Calculations on ordered HgSe0.5Te0.5 (#115) (on the lattice of Cd2SeTe) with GGA-PBE yield a lowest zone-center optical phonon frequency (negative if imaginary) of 12.47 cm-1.
Calculations on TaNbCo4 (F-43m) with GGA-PBEsol yield a N(E) within ~0.2 eV of E_F of 1.539 states/eV per atom.
With r²SCAN, we obtain for Sr2HfPbO6 (#25) an atomic volume of 14.5 Å³/atom.
Calculations on Cd3In2SiO8 (#8) (-2% biaxial strain in the (100) plane) with GGA-PBE yield an E_strained − E_unstrained of 5.626 meV/atom and an average of the two in-plane principal stresses (tension taken as positive) of -3.216 GPa.
With GGA-PBEsol, we obtain for Mg2TiMnO6 (#123) (remark: not the ground state) a magnetic moment per atom of 0.30 μ_B/atom.
Calculations on L12 Pt3Mn (Pm-3m) with PET-OMat-S (machine-learned potential) yield a polycrystalline P-wave velocity of 4.044 km s⁻¹, a transverse sound velocity v_t of the polycrystalline aggregate of 2.052 km s⁻¹ and a Debye temperature Θ_D from the average sound velocity of 277.1 K.
Calculations on SnGeSi10 (#8) (-3% biaxial strain in the (100) plane) with GLLB-SC yield a direction-averaged hole mass m_h (harmonic mean) of 0.229 m_0.
In experiments on Li2Se (Fm-3m), the volume is 18.05 Å³/atom (diffraction). Calculations on antifluorite lithium selenide with r²SCAN yield an atomic volume of 18.1 Å³/atom.
Calculations on an ultrathin sheet of MoTaS2Te2 with GGA-PBE (remark: doubtful) yield a WF of 4.84 eV.
Calculations on ordered Si0.5Ge0.5 (#25) (+3% biaxial strain in the (001) plane, other dimensions held) with DFT-LDA (remark: doubtful: the gap is so narrow that the bands may be inverted) yield a conduction-band effective mass of 0.26 m_0.
Calculations on ordered HgS0.6Se0.4 (#160) with GGA-PBEsol yield an atomic volume of 26.9 Å³/atom.
With SevenNet-l3i5 (machine-learned potential), we obtain for löllingite-type ruthenium diarsenide (+0.75% uniaxial strain along [010]) an E_strained − E_unstrained of 0.453 meV/atom and a stress along the uniaxial loading direction (positive for tension) of 1.165 GPa.
Calculations on TiVSi2 (#25) (+2.4% biaxial strain in the (010) plane) with r²SCAN yield an atomic volume of 14.0 Å³/atom.
With PBE+D3(BJ), we obtain for ordered Zn0.5Hg0.5I2 (#115) (-1.2% biaxial strain in the (001) plane) an out-of-plane strain normal to (001) of 1.366 %.
Calculations on MnPtCu (#156) with GGA-PBEsol (remark: not the ground state) yield a magnetic moment per atom of 1.23 μ_B/atom.
Calculations on ordered InP0.5Sb0.5 (#156) with PET-OMAD-S (machine-learned potential) yield a single-crystal elastic constant C44 of 16.78 GPa.
Calculations on Ta2NbVO10 (Pmm2) with GGA-PBEsol yield a conduction-band effective mass of 0.81 m_0.
With DFT-LDA, we obtain for TaNiAl2 (#119) (+1% uniaxial strain along [110]) (remark: doubtful) an average transverse strain of -0.263 %.
With DFT-LDA, we obtain for R8 silicon a single-crystal elastic constant C44 of 68.23 GPa.
With DFT-LDA, we obtain for rock-salt titanium nitride (#225) a N(E) within ~0.2 eV of E_F of 0.422 states/eV per atom and a mean carrier speed at the Fermi energy of 7.061 10⁵ m/s.
Calculations on Sc3Ni9Ga4 (Pm-3m) with GGA-PBE yield a highest spin moment of any atom of 0.000 Bohr magnetons.
Calculations on LuTaO4 (P-4m2) with GGA-PBE (remark: doubtful) yield a conduction-band effective mass of 0.70 m_0.
With GGA-PBE, we obtain for MnNi2Cu (Cmmm) (remark: not the ground state; doubtful) a spin polarization near E_F of -22.07 %.
Calculations on CaTiO2Te (#156) with MACE-MPA-0 (machine-learned potential) (remark: without LO-TO splitting) yield an ω_max(Γ) of 517 cm-1.